Computed values

HSE06@PBE run on PbCdSTe (#160), (11-20) facet, thickness t = 6.4 Å finished: electron affinity = 3.01 eV
PBEsol run on vanadium tantalum niobium carbide VTaNbC3 (#2), neutral Nb antisite on the Ta site (Nb_Ta), 24-atom cell, μi = μi(pure element) finished: formation energy = 0.10 eV
PBEsol run on intermetallic AuCuSn2 (#164), (10-10) facet, thickness t = 14.9 Å finished: theoretical band gap = 0.00 eV
PBEsol run on intermetallic Fe5Co4Pd (#123) finished: formation energy = -0.01 eV per atom
PET-MAD-S 1.6+D3(BJ) (machine-learned potential) run on MoSeS (#6), isolated sheet, 1L finished: cleavage energy = 0.45 J/m²
HSE06@PBE run on zinc-blende MgSe (F-43m) finished: theoretical smallest direct gap = 3.556 eV; vs lab value: band gap 4.05 eV (zinc blende, 300 K)
PBE+D3 run on lead tin oxide PbSnO3 (#161) finished: formation energy = -1.48 eV per atom
SevenNet-l3i5 (machine-learned potential) run on cadmium tin oxide Cd2SnO4 (#55) finished: volume = 13.3 Å³ per atom; vs lab value: volume 12.51 Å³/atom (diffraction)
PBEsol run on hafnium tin oxide HfSnO4 (#14), (001) facet, thickness t = 10.7 Å finished: surface energy = 1.49 J/m²
r2SCAN run on intermetallic Ru3Ga (#139), (100) facet, thickness t = 3.7 Å finished: work function = 4.75 eV
PBE run on lithium fluoride Li2F (#164), (11-20) facet, thickness t = 7.2 Å finished: mean distance to the nearest neighbour = 1.900 Å, distance between the film's outermost nuclei = 5.776 Å, shortest distance between two atoms = 1.840 Å
PBE run on Cd2FeCoBr8, sheet finished: work function = 5.61 eV